* Al3 Ge2 Rh1 Y3 (P6̄2m): GAM near-Fermi-level density of states (DOS, window half-width ≈ 0.2 eV) 0.372 states/eV per atom
* Co4 Pd1 Pt1 (P2/m): DFT-r2SCAN net spin moment 1.35 Bohr magnetons per atom
* Ca3 S2 Se1 (Immm): DFT-HSE06 (remark: doubtful) electron effective mass 0.39 m0
* Ag2 Ni1 W1 (P4/mmm): DFT (LDA) (remark: doubtful: it includes the strain energy of another functional's geometry) enthalpy of formation 0.76 eV atom⁻¹
* RuCuAl6 (Fm-3m): PET-OMAD-S (machine-learned potential) incompressibility 129 GPa
* Cs1 K1 Se1 (P4₂/mmc), lattice fixed to that of CsRbSe: mBEEF computed electronic band gap 2.03 eV
* In3 Ti4 (P6/mmm): DFT-r2SCAN enthalpy of formation -0.09 eV atom⁻¹
* Ni3InSn2 (P6/mmm), +3% biaxial strain in the (0001) plane, other dimensions held: SG4 computed electronic band gap 0.00 eV
* O5 Pb1 Ti2 (C2): DFT-HSE06 first-shell ⟨d⟩ at the Pb site 2.683 Å
* Al1 Sc1 Zr2 (I4̄m2): PET-OMAD-S (machine-learned potential) incompressibility 82 GPa
* CuNbO3 (C2/m), +1.6% biaxial strain in the (001) plane: DFT-HSE06 computed smallest valence-to-conduction band gap at the same k-point 2.173 eV; vs experiment: unstrained CuNbO3 (C2/m): smallest direct gap 2.09 eV (powder, diffuse reflectance)
* Ge1 Si1 Sn1 Sr2 (Pm): DFT-PBEsol cell volume per atom 26.7 Å³/atom
* Al1 Cu3 Ni2 (P6/mmm): PET-OMat-S (machine-learned potential) cell volume per atom 12.9 Å³/atom
* Cu3 Ti1 (P6₃/mmc), lattice fixed to that of TiRh₃: DFT (LDA) computed electronic band gap 0.00 eV
* B1 Hf1 S1 Ti1 (R3m): DFT-r2SCAN cell volume per atom 14.6 Å³/atom
* PbTiO₃ (PTO) (P2₁/m), (100) plane strained biaxially by +1.5%: DFT-PBEsol computed electronic band gap 3.01 eV
* Ga2 O1 Ti6 (Fm3̄m): DFT-r2SCAN enthalpy of formation -0.96 eV atom⁻¹
* IrC (P63/mmc): rMS-RPBEl near-Fermi-level density of states (DOS, window half-width ≈ 0.2 eV) 0.754 states/eV per atom, Fermi velocity averaged over the Fermi surface 3.736 10⁵ m/s
* Hf1 Ni2 Si2 (I4/mmm), external pressure of 20 GPa: r²SCAN+rVV10 computed electronic band gap 0.00 eV
* Ag2 Mg1 S2 Se2 Si1 (Pc): DFT-PBEsol enthalpy of formation -0.57 eV atom⁻¹
* Ba1 F6 W1 (Fm3̄m), uniaxial strain ε = +2% along [001]: r²SCAN+rVV10 (remark: doubtful: the average over energy may be far from the value at the Fermi level itself, and can even change the other way) near-Fermi-level density of states (DOS, window half-width ≈ 0.2 eV) 1.966 states/eV per atom
* As1 P1 Se4 Y6 (C2/m): DFT-PBEsol near-Fermi-level density of states (DOS, window half-width ≈ 0.4 eV) 0.399 states/eV per atom, G_Hill 48.46 GPa, Hill Young's modulus EH 122.3 GPa, max. Γ phonon freq. (computed cell) 307.8 1/cm, energy of mixing ΔE_mix (reference states: Y₃PSe₂ and Y₃AsSe₂, both in space group P3̄m1) 0.483 meV per atom, VRH Poisson's ratio 0.262
* 1T-titanium ditelluride, uniaxial strain ε = +0.5% along [11̄00]: GW (G0W0 from PBEsol) near-Fermi-level density of states (DOS, window half-width ≈ 0.2 eV) 0.348 states/eV per atom, Fermi velocity averaged over the Fermi surface 4.051 10⁵ m/s
* Al4 Mg1 Y1 (Immm): DFT-HSE06 near-Fermi-level density of states (DOS, window half-width ≈ 0.2 eV) 0.321 states/eV per atom
* Ca3 F8 Pb1 (Pm3̄m): rMS-RPBEl enthalpy of formation -3.34 eV atom⁻¹
* MgCd3S4 (P-43m), -2.4% biaxial strain in the (001) plane: DFT-HSE06 (remark: without LO-TO splitting) top zone-centre optical mode 342 1/cm
* Ca2RhPdGa (Imm2): DFT-r2SCAN lowest ω_opt(Γ) (< 0 if imaginary) 106.9 1/cm
* Al1 Ga2 La1 (P3̄m1): DFT-PBEsol (remark: without LO-TO splitting) top zone-centre optical mode 285 1/cm
* ordered Cd₀.₅Mg₀.₅S (P4/mmm): DFT-HSE06 mass per unit volume 4.368 g/cm^3, nearest-neighbor distance averaged over all atoms 2.672 Å, unit-cell parameter a 3.778 Å, unit cell dimension c 5.348 Å, mean distance d_avg of the 6 nearest atoms from the Cd site 2.672 Å
* Al2 As3 Ga1 (I4̄m2), external pressure of 1 GPa: DFT (LDA) cell volume per atom 22.1 Å³/atom
* Ga1 Pd4 Sn1 Zn2 (P4/mmm): DFT-r2SCAN enthalpy of formation -0.53 eV atom⁻¹
* InGaZnO4 (R3m), -1.5% uniaxial strain along [1-100]: DFT-r2SCAN strain-induced change in total energy 1.365 meV per atom, axial stress under uniaxial loading (tensile positive) -2.473 GPa